HSE06@PBE run on CuAu-ordered AlGaAs2 finished: computed largest gap near E_F = 1.924 eV, computed HOMO-LUMO energy gap ΔE_HL = 1.924 eV
PBEsol run on Zn3Mg2O5 in #44, N_O (site 3 of 3), 10% N doping (remark: doubtful) finished: computed largest gap near E_F = 1.133 eV; vs measured: Zn0.6Mg0.4O (alloy, wurtzite, P63mc): optical gap 4.35 eV (film, 298 K, direct-gap plot, excitonic edge, barrier layer, optical transmittance)
PBE run on Cd2Mg2Se3Te in #25 finished: computed largest gap near E_F = 1.008 eV, computed HOMO-LUMO energy gap ΔE_HL = 1.008 eV
HSE06 run on In3Al2P5 in Cm finished: computed largest gap near E_F = 1.904 eV, computed HOMO-LUMO energy gap ΔE_HL = 1.904 eV; vs measured: In3Al2P5 (alloy, P63mc): band gap 2.23 eV (nanostructure, 300 K, photoluminescence)
PBE run on SiGe in P1, neutral Si-on-Ge antisite (site 1 of 5), 30-atom cell finished: computed largest gap near E_F = 0.523 eV, computed HOMO-LUMO energy gap ΔE_HL = 0.523 eV; vs measured: Si0.5Ge0.5 (alloy, amorphous): optical gap 1.45 eV (film, hydrogenated a-Si,Ge:H, about 50 at.% Ge, glow discharge, Tauc plot)
PBE run on zinc-blende AlN, Se_N, substituted fraction x = 1/27 finished: computed largest gap near E_F = 2.908 eV, computed HOMO-LUMO energy gap ΔE_HL = 0.000 eV; vs measured: undoped AlN (zinc blende, F-43m): band gap 5.34 eV (indirect)
revTPSS run on GeSi5N8 in #6, neutral Kr_i, 28 atoms/cell finished: computed largest gap near E_F = 4.176 eV, computed HOMO-LUMO energy gap ΔE_HL = 4.176 eV
PBE0 run on Zn3MgS3Te in #156, P_Te, substituted fraction x = 1/4 (remark: doubtful) finished: computed largest gap near E_F = 1.445 eV, net magnetic moment of the simulation cell (spin only) = 0.000 Bohr magnetons, highest spin magnetic moment among all atomic sites = 0.000 Bohr magnetons
HSE06@PBE run on Ge3Si in #156, neutral Si_Ge (site 6 of 6), 32 atoms/cell finished: computed largest gap near E_F = 0.874 eV, computed HOMO-LUMO energy gap ΔE_HL = 0.874 eV
mBJ run on α-Si3N4 finished: computed largest gap near E_F = 5.865 eV, computed HOMO-LUMO energy gap ΔE_HL = 5.865 eV; vs measured: optical gap 5.6 eV (powder, diffuse reflectance edge)
LDA run on Li5Cl3Br2 in #166, I_Br, substituted fraction x = 1/8 finished: computed largest gap near E_F = 4.431 eV, computed HOMO-LUMO energy gap ΔE_HL = 4.431 eV
LDA run on Cd2SSe in #156 finished: computed largest gap near E_F = 0.602 eV, computed HOMO-LUMO energy gap ΔE_HL = 0.602 eV